At the GFN1-xTB (tight binding) level, InN (P6̄m2, no. 187) shows a volume of 15.2 A^3/atom. Experiment gives InN (P63mc) a volume of 15.39 Å³/atom (diffraction).
According to PET-OMat-S (machine-learned potential), NiCu₂Al (P2/m, no. 10) (+0.5% biaxial strain parallel to (001)) has a ΔE vs. the undeformed cell of 0.553 meV per atom and an average in-plane stress (tensile positive) of 1.450 GPa.
According to GGA-PBE, ZrSn₂GeO₈ (Cmm2, no. 35) has a volume of 12.0 A^3/atom.
At the MACE-MPA-0 (machine-learned potential) level, ordered Ga₀.₅Al₀.₅Sb (R3m, no. 160) shows a volume of 29.9 A^3/atom.
At the GGA-PBE level, BaFe₂HfO₆ (P4/mmm, no. 123) (constrained to the BaAl₂HfO₆ lattice) shows a N(E) within ~0.2 eV of EF of 0.539 states/eV per atom, a spin polarization near the Fermi level of -56.59 % and a maximum local spin moment of 1.757 μ_B.
At the PBE+D3(BJ) level, BiSb₃S₆ (R3m, no. 160) (remark: doubtful: the gap is so narrow that the bands may be inverted) shows a directionally averaged hole effective mass (harmonic mean) of 0.275 mₑ.
According to LDA, ordered Na₀.₇₅Li₀.₂₅S (P3m1, no. 156) (+2% biaxial strain parallel to (0001)) has a volume of 19.8 A^3/atom.
According to Stillinger-Weber (force field), ordered Hg₀.₅Zn₀.₅S (P6₃mc, no. 186) has a single-crystal elastic constant C44 of 23.21 GPa, a Voigt-Reuss-Hill Poisson ratio ν_VRH of 0.353, a longitudinal sound velocity vl (polycrystalline) of 4.500 km/s, a transverse sound velocity vt of the polycrystalline aggregate of 2.144 km/s and a Debye temperature derived from elastic moduli of 255.0 K.
At the LDA level, Au₃In₄Sn₂ (P3m1, no. 156) shows a N(E) within ~0.2 eV of EF of 0.358 states/eV per atom.
According to rev-vdW-DF2, 1T-HfSe2 (P-3m1) has a single-crystal elastic constant C33 of 38.79 GPa, a single-crystal elastic constant C44 of 11.54 GPa and a Voigt-Reuss-Hill Poisson ratio ν_VRH of 0.216.
According to HSE06, PbZnTe₂ (P4̄m2, no. 115) (constrained to the HgZnTe₂ lattice) has a theoretical smallest direct gap of 1.700 eV.
According to GGA-PBE, ZrMoN2 (R-3m) has a N(E) within ~0.2 eV of EF of 0.546 states/eV per atom and a Fermi velocity averaged over the Fermi surface of 4.751 10⁵ m/s.
At the r²SCAN level, ScCN (C2/m, no. 12) shows a volume of 11.7 A^3/atom.
According to HSE06@PBE, GaAlO₃ (Cm, no. 8) (-4.5% biaxial strain parallel to (001)) has a theoretical VBM–CBM gap of 5.37 eV. Measurements on GaAlO3 (alloy, R-3c) find a band gap of 6.45 eV (film, XPS energy-loss onset).
At the LDA level, ThGa₂ (P6/mmm, no. 191) (+1.5% biaxial strain parallel to (0001)) shows a N(E) within ~0.2 eV of EF of 0.212 states/eV per atom, a ΔE vs. the undeformed cell of 5.402 meV per atom and an average in-plane stress (tensile positive) of 2.741 GPa.
According to CHGNet 0.3.0 (machine-learned potential), Ta (Im-3m) (-2% biaxial strain in the (001) plane) has a ΔE vs. the undeformed cell of 5.232 meV per atom and an average in-plane stress (tensile positive) of -2.336 GPa.
According to GGA-PBE, a free-standing 2D crystal of MnFeP₂Te₆ (remark: doubtful) has a D(EF) of 0.490 states/eV per atom, a spin polarization near the Fermi level of -46.01 % and a maximum local spin moment of 3.229 μ_B.
According to WC, Ru (8 GPa) has a volume of 13.2 A^3/atom. Measurements on Ru (P63/mmc) at ambient pressure find a volume of 13.57 Å³/atom (diffraction).
According to GGA-PBE, AgScPBr (R3m, no. 160) (remark: without LO-TO splitting) has a highest optical phonon frequency at Γ of 304 cm-1.
According to GGA-PBEsol, ordered W₀.₅Mo₀.₅O₃ (Pmm2, no. 25) (-1% biaxial strain parallel to (010)) has a lattice parameter a of 3.732 angstrom, a b-axis length of 7.524 angstrom, a lattice parameter c of 3.905 angstrom, a theoretical density of 5.691 g/cm³, a mean nearest-neighbour distance of 1.817 angstrom and a shortest Mo–neighbor distance in the first coordination shell of 1.722 angstrom.
According to Vashishta (force field), 6H-SiC (P6₃mc, no. 186) ((0001) plane strained biaxially by +1.6%, remaining dimensions unchanged) has a ΔE vs. the undeformed cell of 8.264 meV per atom and an average in-plane stress (tensile positive) of 7.682 GPa.
According to vdW-DF-cx, NbVN₂ (Ama2, no. 40) (remark: doubtful: it includes the strain energy of another functional's geometry) has a ΔEf of -1.32 eV/atom.
At the r²SCAN level, Zn₃InScO₆ (R3m, no. 160) (constrained to the Zn₃InGaO₆ lattice) shows a mean nearest-neighbour distance of 1.977 angstrom and an average distance from the Sc site to its 6 nearest neighbors of 2.161 angstrom.
According to r²SCAN, ordered In₀.₂₅Ga₀.₂₅Al₀.₅N (Pm, no. 6) has a theoretical smallest direct gap of 2.325 eV.
At the rev-vdW-DF2 level, TaSn₂S₆ (P3̄m1, no. 164) (3 GPa) shows a theoretical VBM–CBM gap of 0.00 eV.
According to PBE0@PBE, a free-standing 2D crystal of Ga₃Te₂Se (biaxial strain ε∥ = +4.5%) has a theoretical smallest direct gap of 2.242 eV.
At the GW (G0W0@PBE) level, HfPtS₄ (P2/m, no. 10) (remark: doubtful: the step to a band edge, which was taken from another method's bands, may not hold here) shows a theoretical VBM–CBM gap of 1.36 eV.
According to SevenNet-l3i5 (machine-learned potential), NaCu₃O₂ (R3̄m, no. 166) (remark: without LO-TO splitting) has a highest optical phonon frequency at Γ of 545 cm-1.
At the GGA-PBEsol level, GaAlNP (Pm, no. 6) ([010], [100] shear strain component = +4.5%) shows a theoretical VBM–CBM gap of 0.00 eV.
According to GGA-PBEsol, a free-standing 2D crystal of PtTe₂ has a theoretical VBM–CBM gap of 0.72 eV.
At the GGA-PBE level, Au₇Cu₃ (C2, no. 5) (-3% biaxial strain parallel to (100)) shows a distance from Cu to its farthest first-shell neighbor of 3.181 angstrom and a lattice strain perpendicular to the (100) planes of 5.171 %.
According to PBE+D3(BJ), TiMoSe₂Te₂ (P6̄m2, no. 187) has a ΔEf of -0.57 eV/atom.